Calculated properties

We ran PET-OMAD-S (machine-learned potential) on LaPO$_3$ (space group R3m) (remark: without LO-TO splitting) and found that its highest optical phonon frequency at Γ is 875 cm⁻¹.

When Zr$_2$MoAu (space group Fm$\bar{3}$m) is calculated with HISS (remark: without LO-TO splitting), the highest optical phonon frequency at Γ is 196 cm⁻¹.

We ran PET-OMat-S (machine-learned potential) on V2Pd (space group P4/nmm) (at 4 GPa) (remark: without LO-TO splitting) and found that its highest optical phonon frequency at Γ is 316 cm⁻¹.

When SrSc$_2$HfO$_6$ (space group P$\bar{3}$m1) is calculated with r2SCAN meta-GGA (remark: without LO-TO splitting), the highest optical phonon frequency at Γ is 810 cm⁻¹.

We ran r²SCAN+D3(BJ)-ATM on Cs$_3$Li$_3$Sb$_2$ (space group R$\bar{3}$m) (remark: without LO-TO splitting) and found that its highest optical phonon frequency at Γ is 461 cm⁻¹.

When Ba2HgCu (space group R3m) is calculated with r2SCAN meta-GGA (remark: without LO-TO splitting), the highest optical phonon frequency at Γ is 124 cm⁻¹.

We ran HSEsol+SOC on NiAs-type PtSn (+1.6% biaxial strain in the (11-20) plane) (remark: without LO-TO splitting) and found that its highest optical phonon frequency at Γ is 187 cm⁻¹.

When Cd$_5$S$_3$Te$_2$ (space group I$\bar{4}$m2) is calculated with r2SCAN meta-GGA (remark: without LO-TO splitting), the highest optical phonon frequency at Γ is 264 cm⁻¹.

When Pb$_2$SeTe (space group R$\bar{3}$m) (-3% biaxial strain in the (0001) plane) is calculated with r2SCAN meta-GGA (remark: without LO-TO splitting), the highest optical phonon frequency at Γ is 148 cm⁻¹.

We ran DFT (PBEsol) on alpha-bismuth oxide (at 15 GPa) (remark: without LO-TO splitting) and found that its highest optical phonon frequency at Γ is 563 cm⁻¹.

We ran HSE06 hybrid DFT on CdMg$_2$S$_2$Se (space group R3m) (at 2 GPa) (remark: without LO-TO splitting) and found that its highest optical phonon frequency at Γ is 357 cm⁻¹.

We ran HSE06 hybrid DFT on RuNiZn$_2$ (space group P4/mmm) (remark: without LO-TO splitting) and found that its highest optical phonon frequency at Γ is 242 cm⁻¹.

When CdAg$_2$SnTe$_4$ (space group I$\bar{4}$2m) is calculated with MACE-MPA-0 (machine-learned potential) (remark: without LO-TO splitting), the highest optical phonon frequency at Γ is 160 cm⁻¹.

We ran PET-MAD-S 1.6 (machine-learned potential) on copper(I) iodide (CuI) (space group F$\bar{4}$3m) (on the lattice of CuAt) (remark: without LO-TO splitting) and found that its highest optical phonon frequency at Γ is 99 cm⁻¹. In the lab, unstrained CuI (F-43m) shows a highest zone-centre phonon of 133 cm⁻¹ (single crystal, 80 K, Raman).

When Cu3Au-type Pd$_3$Sn (-1.5% biaxial strain in the (111) plane) is calculated with SG4 (remark: without LO-TO splitting), the highest optical phonon frequency at Γ is 226 cm⁻¹.

When MnCo3Ga4 (space group P4/mmm) (+3% uniaxial strain along [001], other dimensions held) is calculated with PET-OMat-S (machine-learned potential) (remark: doubtful: it relaxed to a cell whose proportions differ from the given one's by over 8%; without LO-TO splitting), the highest optical phonon frequency at Γ is 232 cm⁻¹.